Calculated properties

r2SCAN, harmonic gives TiSn4O10 (space group P-421m) a lowest optical phonon at Γ (negative if imaginary) by r2SCAN of 38 cm⁻¹, a highest phonon at Γ without the LO shift by r2SCAN of 773 cm⁻¹, a lowest phonon among the waves that double the cell (negative if imaginary) by r2SCAN of 19 cm⁻¹, a most imaginary phonon (negative, or 0 if there is none) by r2SCAN of 0 cm⁻¹, a top of the phonon spectrum by r2SCAN of 777 cm⁻¹ and a mean phonon frequency by r2SCAN of 383 cm⁻¹.
DFT-r2SCAN gives Na8BeAl4Si7O24Cl2 (211) (space group #81) (remark: perhaps lowered by a distortion) a surface energy of 1.06 J/m².
DFT-r2SCAN predicts that AgCuZnSiTe4 (space group I-4) (temperature: 300) has a lattice thermal conductivity in r2SCAN at 300 K in the best direction of 3.28 W/(m K), a mean lattice thermal conductivity with one isotope of each element at 300 K by the Boltzmann equation in r2SCAN of 3.22 W/(m K), a share of the heat-carrying phonons' scattering that is by four-phonon collisions at 300 K by the Boltzmann equation in r2SCAN of 18.1 %, a free path beyond which half of the heat is carried at 300 K by the Boltzmann equation in r2SCAN of 98.8 nm, a lattice thermal conductivity along a at 300 K by the Boltzmann equation in r2SCAN of 3.28 W/(m K) and a lattice thermal conductivity along b at 300 K by the Boltzmann equation in r2SCAN of 3.28 W/(m K).
r2SCAN, from the optical spectrum gives La4Zn2O (space group I4/mmm) a plasma energy of the free electrons of 2.43 eV.
DFT-r2SCAN predicts that the (11-23) surface of Th3UN6 (space group R-3) has a surface energy of 1.28 J/m².
Experiment gives LaAlO3 (R-3c) a refractive index of 2 (at 1240 nm, spectroscopic ellipsometry). an independent-particle absorption spectrum (r2SCAN, shifted to HSE06's gap) predicts that rhombohedral perovskite lanthanum aluminium oxide (gap: HSE06, wavelength: 589, thickness: 500) has a calculated height of the onset of absorption above the band gap of 0.44 eV, a refractive index at 589 nm of 2.05 and a birefringence at 589 nm of 0.017.
When CsCuZrS3 (Cmcm) is measured, the band gap is 1.42 eV (diffuse reflectance). DFT-HSE06 gives cesium copper zirconium sulfide (CsCuZrS3) (space group #63) a calculated least direct gap of 1.56 eV, a calculated band gap with spin-orbit coupling of 1.56 eV, a density of 4.39 g/cm³ and an energy above competing phases of -71 meV/atom.
DFT-r2SCAN gives BeCdGe2As4 (space group #82) a lattice thermal conductivity along a at 300 K by the Boltzmann equation in r2SCAN of 15.18 W/(m K), a lattice thermal conductivity along b at 300 K by the Boltzmann equation in r2SCAN of 15.18 W/(m K), a lattice thermal conductivity along c at 300 K by the Boltzmann equation in r2SCAN of 12.10 W/(m K), a free path beyond which half of the heat is carried at 300 K by the Boltzmann equation in r2SCAN of 281.9 nm, a mean lattice thermal conductivity with one isotope of each element at 300 K by the Boltzmann equation in r2SCAN of 14.70 W/(m K) and a share of the heat-carrying phonons' scattering that is by four-phonon collisions at 300 K by the Boltzmann equation in r2SCAN of 10.2 %.